Simulation summary

[hybrid DFT (HSE06)] Sr3Lu8O15 (space group Cm): theoretical Eg^dir = 4.70 eV, theoretical density = 8.72 g/cc, E_compound − E_competing phases = 58 meV/atom
[hybrid DFT (HSE06)] AgReO4 (space group I41/a): theoretical Eg^dir = 3.74 eV
[hybrid DFT (HSE06)] RbBr3 (space group I4/mcm): theoretical Eg^dir = 2.98 eV
[r2SCANh] AgF3 (space group R-3c): theoretical Eg^dir = 2.05 eV, theoretical density = 4.81 g/cc
[DFT (PBE)] double perovskite Ba2MnMoO6 (space group Fm-3m): theoretical Eg^dir = 0.41 eV
[r2SCANh] MnVCl5 (space group C2/m): theoretical Eg^dir = 1.97 eV, theoretical density = 2.73 g/cc
[hybrid DFT (HSE06)] Sr2FeInO5 (space group Ima2): theoretical Eg^dir = 3.01 eV
[hybrid DFT (HSE06)] NaLiZnO2 (space group P3m1): theoretical Eg^dir = 3.45 eV
[r2SCAN+rVV10] La4BiO4Br (space group Cmmm): theoretical Eg^dir = 2.16 eV
[r2SCAN+U+rVV10] Li13Cr5O18 (space group Cm): theoretical Eg^dir = 0.72 eV
[DFT (r2SCAN)] CsRbAl2F8 (space group P4/mmm): theoretical Eg^dir = 6.90 eV
[r2SCAN+D4] As3F13 (space group P1): theoretical Eg^dir = 5.63 eV
[hybrid DFT (HSE06)] AgAlS2 (space group P3m1): theoretical Eg^dir = 2.98 eV [experiment: AgAlS2 (I-42d): band gap = 3.13 eV (single crystal, room-temperature gap)]
[HSEsol] YAgTe2 (space group R-3m): theoretical Eg^dir = 2.37 eV, theoretical density = 6.67 g/cc, E_compound − E_competing phases = 72 meV/atom [experiment: YAgTe2 (trigonal, CuScS2 type, P3m1): density = 6.6 g/cm³ (X-ray)]
[hybrid DFT (HSE06)] TlPbLaSe6 (space group I4cm): theoretical Eg^dir = 1.63 eV
[hybrid DFT (HSE06)] LaBe2H7 (space group P41212): theoretical Eg^dir = 3.18 eV
[r2SCAN+rVV10] Cs3As7 (space group P-1), spin polarization neglected: theoretical Eg^dir = 1.68 eV
[hybrid DFT (HSE06)] Cs2CuTaS4 (space group Fddd): theoretical Eg^dir = 3.69 eV, theoretical density = 4.12 g/cc, E_compound − E_competing phases = -18 meV/atom
[r2SCAN+U] Fe(BF4)F (space group C2/c): theoretical Eg^dir = 3.95 eV
[hybrid DFT (HSE06)] CuZnBS3 (space group C2221): theoretical Eg^dir = 3.41 eV, theoretical density = 4.08 g/cc, E_compound − E_competing phases = 29 meV/atom
[DFT (r2SCAN)] LiMnO2 (space group C2/c): theoretical Eg^dir = 1.28 eV
[hybrid DFT (HSE06)] BaAu2O4 (space group I41/a): theoretical Eg^dir = 3.11 eV
[hybrid DFT (HSE06)] Tl3Cu2Br5 (space group R32): theoretical Eg^dir = 2.11 eV
[DFT (PBE)] KCoF3 (space group P4/mmm): theoretical Eg^dir = 0.36 eV